Simulation summary

Calculations on ordered Ge0.25Si0.75 in P-4m2, No. 115 with r2SCAN meta-GGA (remark: doubtful: two programs disagree under PBEsol) yield a c-axis phonon thermal conductivity κ_ph at room temperature of 75.61 W/(m·K). When Ge0.25Si0.75 (alloy, amorphous) is measured, the thermal conductivity is 0.76 W/(m K) (film, differential 3-omega).
With rev-vdW-DF2, we obtain for boron nitride in P-6m2, No. 187 (under 4.5 GPa) (remark: doubtful) a c-axis phonon thermal conductivity κ_ph at room temperature of 18.48 W/(m·K). As measured, BN (P63/mmc) at ambient pressure has a thermal conductivity of 3.3 W/(m K) (along c, 295 K, thermoreflectance).
Calculations on AgCuIn2S4 in I-42m, No. 121 with DFT (PBEsol) (remark: doubtful) yield a c-axis phonon thermal conductivity κ_ph at room temperature of 3.261 W/(m·K).
Calculations on ordered MgSn0.5Si0.5As2 in I-4, No. 82 with r2SCAN meta-GGA (remark: doubtful) yield a c-axis phonon thermal conductivity κ_ph at room temperature of 13.99 W/(m·K).
Calculations on ScCdAlO4 in R3m, No. 160 with r2SCAN meta-GGA (remark: doubtful: two programs disagree under PBEsol) yield a c-axis phonon thermal conductivity κ_ph at room temperature of 4.092 W/(m·K).
Calculations on ordered In0.6Al0.4As0.6Sb0.4 in R3m, No. 160 with r2SCAN meta-GGA (remark: doubtful) yield a c-axis phonon thermal conductivity κ_ph at room temperature of 6.449 W/(m·K).
Calculations on InGaAs2 in P3m1 with r2SCAN meta-GGA (remark: doubtful) yield a c-axis phonon thermal conductivity κ_ph at room temperature of 10.73 W/(m·K). Experimentally, In0.5Ga0.5As (alloy, F-43m) has a thermal conductivity of 0.05 W/(cm K) (polycrystal, lattice part, minimum of the alloy series).
Calculations on ordered In0.25Ga0.75P0.75As0.25 in P3m1, No. 156 with DFT (PBEsol) (remark: doubtful) yield a c-axis phonon thermal conductivity κ_ph at room temperature of 25.38 W/(m·K).